Benchmark for FeZrCl6 (P-31c)

Volume: calculated: r2SCAN+rVV10 24.48 Å³/atom; r2SCAN+U 26.81 Å³/atom; DFT-PBE 30 Å³/atom; r2SCAN+U+rVV10 25.02 Å³/atom | experiment: 25.20 Å³/atom (diffraction)